{"compound": "SiGe", "space_group": "Iba2", "method": "rSCAN", "atomic volume [Å^3/atom]": 20}
{"compound": "B6N5P", "space_group": "R32", "method": "GFN1-xTB (tight binding)", "remark": "without LO-TO splitting", "ω_max(Γ) [cm-1]": 1376}
{"compound": "tetragonal ordered W₀.₅Mo₀.₅O₃", "space_group": "P4mm, tetragonal", "method": "MACE-MPA-0 (machine-learned potential)", "remark": "without LO-TO splitting", "ω_max(Γ) [cm-1]": 964}
{"compound": "hexagonal AgCdC₁₂", "space_group": "P6/mmm, hexagonal", "method": "PET-OMAD-S (machine-learned potential)", "formation energy per atom [eV/atom]": 0.2}
{"compound": "γ-WO₃", "system": "+1% biaxial strain in the (001) plane", "experimental value": "unstrained WO3 (P21/c): volume = 13.22 Å³/atom (diffraction)", "method": "CHGNet 0.3.0 (machine-learned potential)", "atomic volume [Å^3/atom]": 15}
{"compound": "orthorhombic GdScO₃", "method": "WC", "largest local magnetic moment (spin contribution) [μB]": 6.906}
{"compound": "cubic La2O3", "space_group": "Ia-3", "method": "DFT (LDA)", "hole effective mass m_h* harmonically averaged over directions [m₀]": 1.745}
{"compound": "orthorhombic ordered CrCl₁.₅I₁.₅", "space_group": "Amm2, orthorhombic", "system": "on the lattice of Ti2Cl3I3", "method": "DFT-PBE", "magnetic moment per atom [Bohr magnetons per atom]": 0.8}
{"compound": "rhombohedral ordered Mg₀.₇₅Zn₀.₂₅O", "space_group": "R3̄m, rhombohedral", "system": "+0.5% uniaxial strain along [11-20]", "method": "PBE+D3(BJ)", "energy difference ΔE with respect to the unstrained lattice [meV/atom]": 0.170, "uniaxial stress σ (positive in tension) [GPa]": 1.388}
{"compound": "monoclinic ordered Sc₀.₈₇₅In₀.₁₂₅N", "space_group": "P2/m, monoclinic", "system": "-3% biaxial strain in the (001) plane", "method": "PET-OMat-S+D3(BJ) (machine-learned potential)", "atomic volume [Å^3/atom]": 11}
{"compound": "trigonal ordered Na₀.₅Li₂.₅As", "space_group": "P3m1, trigonal", "method": "AM05", "hole effective mass m_h* harmonically averaged over directions [m₀]": 0.441}
{"compound": "orthorhombic In₂YAlN₄", "space_group": "Ama2, orthorhombic", "method": "mBJ", "remark": "doubtful", "hole effective mass m_h* harmonically averaged over directions [m₀]": 0.609}
{"compound": "MgCdZn2S4", "space_group": "P3m1", "system": "-2% biaxial strain in the (0001) plane", "method": "SevenNet-0 (machine-learned potential)", "energy difference ΔE with respect to the unstrained lattice [meV/atom]": 6.046, "average in-plane stress (tensile positive) [GPa]": -2.210}
{"compound": "trigonal MgAl₂SnO₆", "space_group": "P3̄m1, trigonal", "system": "-1% biaxial strain in the (0001) plane", "method": "DFT-HSE06", "theoretical band-gap energy [eV]": 1.4}
{"compound": "orthorhombic BaSnN₃", "space_group": "Imma, orthorhombic", "system": "on the lattice of BaSnO3", "method": "SCAN", "DOS within ~0.4 eV of E_F [states/eV per atom]": 0.934}
{"compound": "alpha-AgF₂", "system": "+1% biaxial strain in the (001) plane", "method": "r2SCAN+rVV10", "DOS within ~0.4 eV of E_F [states/eV per atom]": 0.487}
{"compound": "YScAlN3", "space_group": "P3m1", "system": "-1.2% uniaxial strain along [1-100]", "method": "DFT-HSE06", "theoretical smallest valence-to-conduction band gap at the same k-point [eV]": 2.500}
{"compound": "rhombohedral ordered Sn₀.₁₂₅Ge₀.₆₂₅Si₀.₂₅", "space_group": "R3m, rhombohedral", "system": "-1.5% biaxial strain in the (0001) plane", "method": "DFT-PBE", "a-axis length [angstrom]": 4.032, "c [angstrom]": 40.55, "ρ [g/cc]": 4.696, "mean nearest-neighbour distance [angstrom]": 2.468, "smallest first-neighbour distance of tin [angstrom]": 2.571, "largest Sn–ligand distance in the first coordination shell [angstrom]": 2.616}
{"compound": "orthorhombic ordered Hf₀.₅Ti₀.₅Si", "space_group": "Pmmm, orthorhombic", "method": "LAK", "remark": "doubtful: it includes the strain energy of another functional's geometry", "formation energy per atom [eV/atom]": -0.3}
{"compound": "monoclinic In₂Al₄NP₅", "space_group": "Cm, monoclinic", "method": "DFT-r2SCAN", "formation energy per atom [eV/atom]": -0.5}
{"compound": "hexagonal ordered Ta₀.₅Nb₀.₅N", "space_group": "P6̄, hexagonal", "system": "+2.25% shear strain between [11-20] and [1-100]", "method": "DFT-PBEsol", "mean nearest-neighbour distance [angstrom]": 2.071, "smallest first-neighbour distance of niobium [angstrom]": 2.034, "largest Nb–ligand distance in the first coordination shell [angstrom]": 2.175}
{"compound": "rhombohedral BaZrO₂", "space_group": "R3m, rhombohedral", "system": "-2% uniaxial strain along [0001]", "method": "rev-vdW-DF2", "atomic volume [Å^3/atom]": 20}
{"compound": "triclinic LiCrMn₃O₈", "space_group": "P1̄, triclinic", "method": "DFT-r2SCAN", "remark": "doubtful: it includes the strain energy of another functional's geometry", "formation energy per atom [eV/atom]": -2.1}
{"compound": "tetragonal ordered KTa₀.₅Nb₀.₅O₃", "space_group": "P4/mmm, tetragonal", "system": "+4.5% uniaxial strain along [100], other dimensions held", "experimental value": "unstrained KTa0.5Nb0.5O3 (alloy): band gap = 3.6 eV", "method": "DFT-HSE06", "theoretical band-gap energy [eV]": 2.8}